Simulation summary

Calculations on Hf3Mo2Pd (space group P4/mmm) with PBEsol (remark: without LO-TO splitting) yield a highest Γ-point phonon frequency of 197 1/cm.
Calculations on zircon-type hafnium silicate with HSE06 yield a calculated minimum direct band gap of 7.627 eV.
Calculations on ZrSn2S2Se4 (space group P3m1) (+1.2% uniaxial strain along [0001]) with rVV10 yield a calculated VBM–CBM gap of 0.40 eV.
With r2SCAN0, we obtain for Al3As2P (space group P3m1) a calculated VBM–CBM gap of 2.95 eV.
With MACE-MPA-0 (machine-learned potential), we obtain for MgLa2SiO6 (space group C2/m) a formation energy of -3.30 eV/atom.
With r²SCAN, we obtain for TiW2 (space group Fd-3m) a formation energy of 0.04 eV/atom.
Calculations on B4 magnesium oxide with PBEsol yield an atomic volume of 11.8 Å³ per atom. When MgO (Fm-3m) is measured, the volume is 9.34 Å³/atom (diffraction).
Calculations on Cd2Zn3Se3TeS (space group Cm) with HSE06 yield an average distance from the Cd site to its 4 nearest neighbors of 2.669 Å.
Calculations on MgZn2In2O6 (space group R3m) (under biaxial strain of +2% in the (11-20) plane) with PBEsol (remark: without LO-TO splitting) yield a highest Γ-point phonon frequency of 705 1/cm.
Calculations on Sc3Co2Zn (space group P4/mmm) with PBEsol (remark: doubtful) yield a max. atomic spin moment ms of 0.295 μB.
With LDA, we obtain for Li2ZnBr2Cl2 (space group Cmm2) a polycrystalline transverse sound velocity of 1.524 km s⁻¹ and a ΘD (elastic) of 179.9 K.
Calculations on TiIrAuCu (space group Pmmm) with r²SCAN yield a formation energy of -0.34 eV/atom.
With PET-OMat-S+D3(BJ) (machine-learned potential), we obtain for BaAg2SnS2Se2 (space group C2) (under biaxial strain of +2% in the (001) plane) an atomic volume of 26.7 Å³ per atom.
Calculations on BiCuSeO (space group P4/nmm) (under biaxial strain of +1.5% in the (001) plane) with PBEsol yield an atomic volume of 17.0 Å³ per atom.
With r²SCAN, we obtain for ordered Ba0.5Sr0.5Ca2P2 (space group C2/m) (remark: doubtful) an effective mass of electrons of 0.66 m0.
With PBEsol, we obtain for strontium oxide (space group P6_3mc) a calculated VBM–CBM gap of 2.50 eV. In the lab, SrO (Fm-3m) shows a band gap of 5.7 eV.
With mBEEF, we obtain for NbW3 (space group Immm) an atomic volume of 15.9 Å³ per atom.
Calculations on K2AsF5 (space group I4mm) with r²SCAN (remark: doubtful) yield a harmonic average of the effective mass of holes over crystal directions of 5.764 m0.
With WC, we obtain for Hf3AgAu2Zn6 (space group Immm) (remark: doubtful: it includes the strain energy of another functional's geometry) a ΔE_mix vs. Fm-3m HfAgZn2 and Fm-3m HfAuZn2 of -1.065 meV per atom.
Calculations on Ti2AgAl8 (space group P4/mmm) with vdW-DF3-opt2 yield an atomic volume of 16.5 Å³ per atom.
With r²SCAN, we obtain for antifluorite magnesium silicide a formation energy of -0.20 eV/atom. Experiment gives it a formation enthalpy of -63.59 kJ/mol (cubic).
Calculations on CsTlY2Se4 (space group P-6m2) with PET-OMAD-S (machine-learned potential) yield a wavenumber of the lowest-lying optical phonon at the Brillouin zone centre (negative if imaginary) of 36.36 1/cm, a mean κ_lat (T = 300 K) of 1.354 W m-1 K-1, a lattice thermal conductivity κ⊥ (normal to c) at room temperature of 1.668 W m-1 K-1, a κL along the c axis at room temperature of 0.727 W m-1 K-1 and a lattice thermal conductivity (κxx + κyy + κzz)/3 at room temperature with one isotope per element of 1.359 W m-1 K-1.
Calculations on ilmenite-type cadmium metastannate with vdW-DF2 yield a formation energy of -1.59 eV/atom.
Calculations on half-Heusler ScRhTe with HSE06 yield a calculated VBM–CBM gap of 1.07 eV.